Simulation summary

Experimentally, In3P2Sb (alloy, F-43m) has a highest zone-centre phonon of 295 cm⁻¹ (film, room-temperature Raman scattering). At the revPBE+D3(BJ) level, In3P2Sb (space group P3m1) (remark: without LO-TO splitting) shows a highest zone-center phonon frequency of 322 cm-1.
According to LDA, RuNi2Al6 (space group P-3m1) (remark: without LO-TO splitting) has a highest zone-center phonon frequency of 328 cm-1.
According to MACE-MPA-0 (machine-learned potential), AgCu3O8 (space group Amm2) (remark: doubtful: it relaxed to a cell whose proportions differ from the given one's by over 8%; without LO-TO splitting) has a highest zone-center phonon frequency of 521 cm-1.
As measured, unstrained Te (crystalline tellurium, P3121) has a highest zone-centre phonon of 142 cm⁻¹ (Raman scattering). According to PBE, tellurium-I (+1.2% strain applied along the [0001] axis) (remark: without LO-TO splitting) has a highest zone-center phonon frequency of 127 cm-1.
According to PET-OMat-S (machine-learned potential), Hg2Re2O7 (space group Fd-3m) (remark: without LO-TO splitting) has a highest zone-center phonon frequency of 639 cm-1.
At the PBEsol level, hexagonal Y2O2S (space group P-3m1) (remark: without LO-TO splitting) shows a highest zone-center phonon frequency of 461 cm-1.
According to PBE, InAlO3 (space group R32) (remark: without LO-TO splitting) has a highest zone-center phonon frequency of 651 cm-1.
According to PBE+D3(BJ), GaBNAs (space group P-6m2) (remark: without LO-TO splitting) has a highest zone-center phonon frequency of 916 cm-1.
At the PBEsol level, HfSnSe4 (space group Imma) (at the lattice parameters of HfSnS4) (remark: without LO-TO splitting) shows a highest zone-center phonon frequency of 238 cm-1.
In the lab, unstrained Lu2O3 (Ia-3) shows a highest zone-centre phonon of 612 cm⁻¹ (Raman). At the PET-OMat-S (machine-learned potential) level, hexagonal lutetium sesquioxide ((0001)-plane biaxial strain: +1.5%) (remark: without LO-TO splitting) shows a highest zone-center phonon frequency of 505 cm-1.
According to SevenNet-l3i5+D3(BJ) (machine-learned potential), HfZrS4 (space group P-3m1) ((0001)-plane biaxial strain: +1.5%) (remark: without LO-TO splitting) has a highest zone-center phonon frequency of 357 cm-1.
At the MACE-MPA-0 (machine-learned potential) level, vanadium(IV) carbide (space group Fm-3m) (at the lattice parameters of NbC) (remark: without LO-TO splitting) shows a highest zone-center phonon frequency of 50 cm-1.
At the PBEsol level, a free-standing 2D crystal of MoReS4 (uniaxial ε = +0.5% along the shortest lattice translation) (remark: without LO-TO splitting) shows a highest zone-center phonon frequency of 413 cm-1.
When Si (P63/mmc) is measured, the highest zone-centre phonon is 516 cm⁻¹ (4-layer polytype, powder, Raman at room temperature). According to GFN1-xTB (tight binding), hexagonal diamond Si (space group P63/mmc) (remark: without LO-TO splitting) has a highest zone-center phonon frequency of 439 cm-1.
According to SevenNet-l3i5 (machine-learned potential), PtNi3PbSi (space group P3m1) (remark: without LO-TO splitting) has a highest zone-center phonon frequency of 408 cm-1.
At the r²SCAN level, TiTaRu2 (space group Fm-3m) (remark: without LO-TO splitting) shows a highest zone-center phonon frequency of 223 cm-1.
According to EAM (force field), CoPdCu (space group P-3m1) (remark: without LO-TO splitting) has a highest zone-center phonon frequency of 274 cm-1.
According to PET-MAD-S 1.6 (machine-learned potential), W2Mo2BP (space group P21) (remark: without LO-TO splitting) has a highest zone-center phonon frequency of 652 cm-1.
Measurements on InSe (γ (3R), R3m) at ambient pressure find a highest zone-centre phonon of 225 cm⁻¹ (single crystal, A1 nonpolar mode, Raman scattering). According to vdW-DF2, gamma-indium(II) selenide (space group R3m) (pressure: 3 GPa) (remark: without LO-TO splitting) has a highest zone-center phonon frequency of 215 cm-1.
According to PBE, HgZn3S4 (space group P3m1) (remark: without LO-TO splitting) has a highest zone-center phonon frequency of 321 cm-1.
Experiment gives NiSi (Pnma) a highest zone-centre phonon of 398 cm⁻¹ (film, Raman scattering at room temperature). At the PBEsol level, nickel monosilicide (space group F-43m) (pressure: 12 GPa) (remark: without LO-TO splitting) shows a highest zone-center phonon frequency of 436 cm-1.
At the EAM (force field) level, TiW2 (space group Fmmm) (remark: without LO-TO splitting) shows a highest zone-center phonon frequency of 266 cm-1.
According to LDA, cobaltous chloride (space group P-3m1) (remark: without LO-TO splitting) has a highest zone-center phonon frequency of 275 cm-1.
At the SevenNet-0 (machine-learned potential) level, a sheet of VS2 (remark: without LO-TO splitting) shows a highest zone-center phonon frequency of 347 cm-1.